* HfZrPdAg (P4mm): r2SCAN meta-GGA mean atomic volume 19.0 Å^3/atom
* Sr2Mn(BO3)2 (C2/m): r2SCAN+U mean atomic volume 11.8 Å^3/atom
* Sc2ZrCu (P4/mmm): r2SCAN meta-GGA mean atomic volume 20.4 Å^3/atom
* CaAl11 (I41/amd): r2SCAN meta-GGA mean atomic volume 18.1 Å^3/atom
* Mg5Au6Ga (Immm): r2SCAN meta-GGA mean atomic volume 17.3 Å^3/atom
* ZnGa2Al (P4/mmm): r2SCAN meta-GGA mean atomic volume 16.2 Å^3/atom
* HfCu2Ga3 (Cmmm): r2SCAN meta-GGA mean atomic volume 14.9 Å^3/atom
* FrNp3O9 (P-1): r2SCAN+U mean atomic volume 17.9 Å^3/atom
* IrSn (P6/mmm): r2SCAN meta-GGA mean atomic volume 19.8 Å^3/atom [measured: IrSn (P63/mmc): volume 19.05 Å³/atom (diffraction)]
* TiNbNiAu (P4mm): r2SCAN meta-GGA mean atomic volume 15.5 Å^3/atom
* Y6In5Ga (Cmmm): r2SCAN meta-GGA mean atomic volume 25.9 Å^3/atom
* Mg2CoAuN (P4/mmm): r2SCAN meta-GGA mean atomic volume 13.7 Å^3/atom